DFT results

tetragonal CeCoGe₃ (space group I4mm), +1% strain applied along the [100] axis | PET-OMat-S (machine-learned potential) | volume 18.3 Å³ per atom [measured: unstrained CeCoGe3 (I4mm): volume = 18.34 Å³/atom (diffraction)]
monoclinic ClIO₂PbSrZn (space group Cm) | HSE | lowest optical phonon at the zone centre (negative if imaginary) 49.95 cm⁻¹
cubic CoNiZnZr (space group F-43m) | optB88-vdW | density of states within about 0.2 eV of the Fermi level 0.856 states/eV per atom | mean Fermi velocity 3.129 10⁵ m/s
tetragonal ordered Mg₀.₂₅Cd₀.₂₅Zn₀.₅S (space group I-42m), +1.5% [110] uniaxial strain, lateral dimensions fixed | HSE | calculated smallest direct gap 3.131 eV